With HSE03, we obtain for PdAg2O2 [Immm, orthorhombic] a calculated smallest direct gap of 1.992 eV.
Calculations on Al2Ga3AsSb4 [Cm, monoclinic] with HSE06@PBE yield a calculated smallest direct gap of 1.303 eV.
With HSE06@PBE, we obtain for the (110) surface of LiZnN [F-43m] (8.7 Å film) a calculated smallest direct gap of 1.469 eV. As measured, bulk LiZnN (F-43m) has a band gap of 1.91 eV (at an unstated temperature).
Calculations on the GaAlN2(11-20) surface [P3m1, trigonal] (t_film = 9.5 Å) with HSE06@PBE yield a calculated smallest direct gap of 3.489 eV.
With HSE06@PBE, we obtain for the CuPt-ordered AlGaAs2(11-20) surface (t_film = 4.0 Å) a calculated smallest direct gap of 2.556 eV.
Calculations on the (11-20) surface of GaBP2 [P3m1] (8.8 Å film) with HSE06@PBE yield a calculated smallest direct gap of 1.742 eV.
Calculations on a nanosheet of Sb2Te3 [R-3m, rhombohedral] (number of layers: 1) with hybrid DFT (HSE06) yield a calculated smallest direct gap of 1.119 eV.
With HSE03, we obtain for rocksalt CaS [Fm-3m, cubic] a calculated smallest direct gap of 4.040 eV. When it is measured, the smallest direct gap is 5.3 eV.
Calculations on the TiSiC2(11-20) surface [P3m1, trigonal] (t_film = 9.7 Å) with HSE03 yield a calculated smallest direct gap of 1.510 eV.
With DFT-LDA, we obtain for the Pb5S3Te2(11-20) surface [R-3m, rhombohedral] (t_film = 4.3 Å) a calculated smallest direct gap of 1.435 eV.
Calculations on the Cd2SeTe(11-20) surface [P3m1, trigonal] (t_film = 4.5 Å) with DFT (r2SCAN) yield a calculated smallest direct gap of 2.581 eV.
With HSE06@PBE, we obtain for the Cd2SSe(11-20) surface [P3m1, trigonal] (t_film = 6.4 Å) a calculated smallest direct gap of 2.650 eV.
Calculations on a nanosheet of WSeTe [P6_3mc, hexagonal] (number of layers: 1) with hybrid DFT (HSE06) yield a calculated smallest direct gap of 2.021 eV.
With HSE06@PBE, we obtain for the (11-20) surface of Zn2PI [P3m1] (4.0 Å film) a calculated smallest direct gap of 4.003 eV.
Calculations on the (010) surface of Ge2BiSbTe5 [Cm] (6.2 Å film) with DFT (PBE) yield a calculated smallest direct gap of 0.860 eV.
Calculations on the PtSnS4(110) surface [Imma, orthorhombic] (t_film = 5.1 Å) with DFT-LDA yield a calculated smallest direct gap of 0.350 eV.
With r2SCAN+rVV10, we obtain for the (10-10) surface of Cu2InAlO4 [P-3m1] (8.1 Å film) a calculated smallest direct gap of 1.253 eV.
With HSE06@PBE, we obtain for the (100) surface of HfGeO4 [I-4m2] (7.7 Å film) a calculated smallest direct gap of 4.801 eV.
Calculations on the GeSc2Se2Te2(100) surface [Imm2, orthorhombic] (t_film = 5.6 Å) with hybrid DFT (HSE06) yield a calculated smallest direct gap of 1.721 eV.
With HSE06@PBE, we obtain for the GaSb(110) surface (t_film = 17.1 Å) a calculated smallest direct gap of 1.292 eV. When bulk GaSb (F-43m) is measured, the band gap is 0.73 eV (298 K).
With hybrid DFT (HSE06), we obtain for SnGeSeTe [R3m, rhombohedral] a calculated smallest direct gap of 0.345 eV.
With HSE06@PBE, we obtain for the HfSiO4(010) surface [Cmmm, orthorhombic] (t_film = 13.0 Å) a calculated smallest direct gap of 3.487 eV.
With DFT-LDA, we obtain for a sheet of HfPtS4 [P2/m] (1 layer) (remark: doubtful: the cell's symmetry or starting geometry may have kept it from a lower structure) a calculated smallest direct gap of 1.004 eV.
With HSE06@PBE, we obtain for the laurionite-type HPbOBr(100) surface (t_film = 3.6 Å) a calculated smallest direct gap of 3.762 eV.